crystal; symmetry; system; functional; remark; result; expt.
AlN; F-43m; Mo substituting for Al, 1 in 16; PBEsol; doubtful: the moment doesn't fit the electron count, so bands are partly filled on this k-mesh; "net spin moment of the cell 2.778 μB; largest spin moment on one atom 1.302 μB"; -
WZrBaN₄; P2₁/m, monoclinic; neutral V_N defect (site 2 of 3), supercell size: 28 atoms, reference: pure elements; r2SCAN; -; defect formation energy 3.50 eV; -
Th₂S₂SeH₂; -; Bi_Se defect in a sheet, on 1 of 4 sublattice sites; HSE06; doubtful: it includes the strain energy of another functional's geometry; substitution energy 3.98 eV; -
PtPd₃Ge₂; C2/c, monoclinic; -; r2SCAN; -; "lattice constant a 7.672 Å; lattice constant b 12.80 Å; lattice constant c 5.417 Å; density 11.63 g/cm³; mean distance to the nearest neighbour 2.443 Å; β of the conventional cell 134.9 °"; -
Ge5Si11; P3m1; neutral Si vacancy (site 7 of 11), 64-atom cell, Si-rich; HSE06; doubtful: it includes the strain energy of another functional's geometry; defect formation energy 2.98 eV; -
ZnCaBa(101); P4/nmm, tetragonal; film thickness 11.1 Å; LDA; -; work function 1.71 eV; -
SnAlTi₂; P4/mmm, tetragonal; neutral Alᵢ defect, simulation box of 32 atoms; r2SCAN-L; -; density of states within about 0.4 eV of the Fermi level 0.731 states/eV per atom; -
ordered InTe₀.₅Se₀.₅; -; two-dimensional (2D) nanosheet; r2SCAN; doubtful; electron affinity 4.39 eV; -
ScRbGeCl₆; P312, trigonal; -; PBEsol; without LO-TO splitting; top optical phonon 309 cm⁻¹; -
Sr2Ir3PtGa4; P-4m2; Li substituting for Ga (site 1 of 3), 1 in 16; PBEsol; -; density of states within about 0.4 eV of the Fermi level 0.365 states/eV per atom; -
GaInSrO₄; Imma, orthorhombic; -; r2SCAN+D3(BJ)-ATM; -; "mean electronic relative permittivity 3.832; long-wavelength refractive index (mean over directions) 1.958"; -
MoLuRa₂O₆; Fm3̄m, cubic; neutral Lu_Ra defect, supercell size: 40 atoms, reference: pure elements; HSE06; doubtful: it includes the strain energy of another functional's geometry; defect formation energy 2.04 eV; -
Ti₃Te(111); Pm3̄m, cubic; film thickness 14.1 Å; LDA; doubtful: it includes the strain energy of another functional's geometry; surface energy 1.50 J/m²; -
Ni₄ZrTi₂Si₄; Immm, orthorhombic; -; r2SCAN; -; volume 13.2 Å³ per atom; -
GaRu₃Ti₂(101̄0); P3̄m1, trigonal; film thickness 11.1 Å; PBEsol; -; surface energy 2.80 J/m²; -
ZnNi₂Y₃(101); P4/mmm, tetragonal; film thickness 9.7 Å; PBEsol; -; surface energy 1.57 J/m²; -
InZnCa; P31m, trigonal; neutral V_In defect (next to 6 Ca and 3 Zn), supercell size: 27 atoms, reference: pure elements; HSE06; doubtful: it includes the strain energy of another functional's geometry; defect formation energy 0.59 eV; -
ZnHf₂(100); I4/mmm, tetragonal; film thickness 9.6 Å; r2SCAN+SOC; -; work function 3.61 eV; -
Te₄As₃PS₂; Cm, monoclinic; -; LDA; -; energy of formation -0.07 eV per atom; -
ordered Cd₀.₅Zn₀.₅S(010); Pmc2₁, orthorhombic; film thickness 20.6 Å; PBEsol; -; computed band gap 1.61 eV; -
Ir₂NbTiY(100); I4̄m2, tetragonal; film thickness 6.5 Å; PET-OMAD-S (machine-learned potential); -; surface energy 1.90 J/m²; -
perite BiPbO₂Cl(110); -; film thickness 15.3 Å; LAK; -; computed band gap 2.86 eV; BiPbO2Cl (Cmcm): optical gap = 2.45 eV (at an unstated temperature, by diffuse reflectance, on a powder)
Ca2YZn3; P4/mmm; (110) surface, 5.0 Å film; HSE06; doubtful: it includes the strain energy of another functional's geometry; surface energy 0.79 J/m²; -
NiIrSi₄; R3̄m, rhombohedral; Sb_Si defect (4-fold site), on 1 of 16 sublattice sites; HSE06; doubtful: it includes the strain energy of another functional's geometry; substitution energy 1.69 eV; -